DFT results

compound; symmetry; lab value; theory; remark; ΔH_f [eV/atom]
AlTi4W5; P4/mmm; -; DFT (PBEsol); -; 0.07
Sr2RhFeGe2; P-4m2; -; r2SCAN meta-GGA; doubtful: it includes the strain energy of another functional's geometry; -0.40
MgMn6Se5Te2; R3m; -; DFT (PBEsol); -; -0.21
TaWNi12Ga2; I4/mmm; -; DFT (PBEsol); -; -0.32
BiTaSe4; Pnna; -; DFT (PBEsol); -; -0.38
B2 MgY; -; formation enthalpy = -25.2 kJ/mol, or -0.1306 eV/atom (powder); DFT (PBEsol); -; -0.10
Cd4SSe2Te; I-42m; -; PET-OMat-S (machine-learned potential); -; -0.58
UCoAs2; P4/nmm; -; MS-B86bl; doubtful: it includes the strain energy of another functional's geometry; -0.49
ordered HfSi0.5Ge0.5; Pmmm; -; PET-OMAD-S (machine-learned potential); -; -0.53
Y3RuZn3Ge2; P-62m; -; r2SCAN meta-GGA; -; -0.66
PdNi2Sn; P4/mmm; -; RPA@r2SCAN; doubtful: it includes the strain energy of another functional's geometry; -0.32
Ga2Al4P3As3; P3m1; -; HSE06 hybrid DFT; doubtful: it includes the strain energy of another functional's geometry; -0.60
Pb2SnHf3O9; Cmmm; -; LAK; doubtful: it includes the strain energy of another functional's geometry; -2.84
PtAuBi2; P-3m1; -; WC; -; -0.20
Ti2MoTe6; C2/m; -; r2SCAN+rVV10; -; -0.58
IrCu6; R-3m; -; SevenNet-l3i5 (machine-learned potential); -; 0.05